| Compound | Symmetry | System | observed | Method | Remark | Result |
|---|---|---|---|---|---|---|
| PtGaTaO6 | P42nm | - | - | r2SCAN meta-GGA | - | frequency of the strongest IR mode 559 cm^-1; intensity of the strongest infrared line 2836 km/mol; sum of IR intensities 9628 km/mol; max. polar LO freq. 828 cm^-1 |
| monoclinic calcium metagermanate (CaGeO3) | C2/c | holes | - | HSE06 with spin–orbit coupling | - | Seebeck coefficient (1e+18 cm⁻³ doping, 600 K) 750 uV/K; Seebeck coefficient (1e+19 cm⁻³ doping, 600 K) 552 uV/K; Seebeck coefficient (1e+20 cm⁻³ doping, 600 K) 355 uV/K; Seebeck coefficient (1e+21 cm⁻³ doping, 600 K) 163 uV/K |
| hexagonal SrBe3O4 | P-62c | - | - | r2SCAN meta-GGA | signs depend on the cell's orientation | ionic contribution to the clamped EO tensor element r11 0.11 pm/V |
| triclinic titanium iodate (Ti(IO3)4) | P-1 | holes | - | r2SCAN with spin–orbit coupling | - | Seebeck coefficient (1e+18 cm⁻³ doping, 300 K) 669 uV/K; Seebeck coefficient (1e+19 cm⁻³ doping, 300 K) 471 uV/K; Seebeck coefficient (1e+20 cm⁻³ doping, 300 K) 276 uV/K; Seebeck coefficient (1e+21 cm⁻³ doping, 300 K) 101 uV/K |
| Na3BO3 | P21/c | - | volume = 12.18 Å³/atom (diffraction) | r2SCAN meta-GGA | - | volume per atom 11.9 Å³ per atom |
| triclinic C12H12CdCl2N2O2 | P-1 | - | - | r2SCAN+rVV10 | - | mean N on-site force constant 600 N/m; mean H on-site force constant 231 N/m; mean Cd on-site force constant 90 N/m; mean C on-site force constant 801 N/m; mean O on-site force constant 460 N/m; mean Cl on-site force constant 61 N/m |
| tetragonal strontium hafnium oxide (SrHfO3) | P4mm | - | - | r2SCAN meta-GGA | has imaginary modes; without LO-TO splitting | highest phonon wavenumber at q = 0 (without LO–TO splitting) 589 cm^-1 |
| CuAu2PS4 | P1 | - | - | r2SCAN meta-GGA | - | c_V(298 K) 0.288 J g⁻¹ K⁻¹ |
| SrPd2As2 | I4/mmm | - | electron–phonon coupling constant = 0.443 (by McMillan's formula, inverted McMillan formula from Tc and the Debye temperature) | r2SCAN meta-GGA | - | Drude plasma energy 4.8 eV; ⟨v_F²⟩^(1/2) 0.70 ×10⁶ m/s; spin-summed density of states at the Fermi energy 0.36 per eV per atom; λ 0.63; electron-phonon coupling parameter for transport 0.62; phonon energy ħω where cumulative λ_tr(ω) reaches λ_tr/2 7.0 meV |
| orthorhombic BaB2S3O13 | Pnma | - | - | r2SCAN meta-GGA | without LO-TO splitting | highest phonon wavenumber at q = 0 (without LO–TO splitting) 1380 cm^-1 |
| Na2PdP2O7 | C2/c | - | - | r2SCAN with spin–orbit coupling | The holes are so heavy that they may hop rather than move in bands, which the calculation assumes | intrinsic S at 900 K 37 uV/K |
| delafossite LaCuO2 | R-3m | for T = 600 K | - | r2SCAN meta-GGA | - | size of cubic forces relative to harmonic forces in per cent for classical thermal motion 28; percentage contribution of four-phonon processes to the scattering of heat-carrying phonons 29; coherence contribution to lattice thermal conductivity in percent 3 |